First-principles data

formula; space group; theory; result; experiment
Mg₃Fe₂O₇; Cmc2₁; r²SCAN+U; "highest phonon frequency 702 cm-1; highest longitudinal phonon frequency at gamma 692 cm-1; mean phonon frequency 374 cm-1; Debye temperature of the mean phonon frequency 717 K; widest phonon gap 0 cm-1; zero point energy 69.5 meV/atom"; -
cupric oxide; I4/m; r2SCAN; "highest phonon frequency 592 cm-1; highest longitudinal phonon frequency at gamma 585 cm-1; mean phonon frequency 318 cm-1; Debye temperature of the mean phonon frequency 611 K; widest phonon gap 54 cm-1; zero point energy 59.2 meV/atom"; CuO (C2/c): Debye temperature 390 K (calorimetric, low-temperature heat capacity)
YBO₂Se; Cmc2₁; r2SCAN; "highest phonon frequency 1587 cm-1; highest longitudinal phonon frequency at gamma 1587 cm-1; mean phonon frequency 456 cm-1; Debye temperature of the mean phonon frequency 875 K; widest phonon gap 131 cm-1; zero point energy 84.9 meV/atom"; -
Ba2GaTaO6; Fm-3m; r2SCAN; "highest phonon frequency 789 cm-1; mean phonon frequency 308 cm-1; Debye temperature of the mean phonon frequency 592 K; widest phonon gap 99 cm-1; zero point energy 57.4 meV/atom; isochoric specific heat at 298 K 0.326 J/(g K)"; -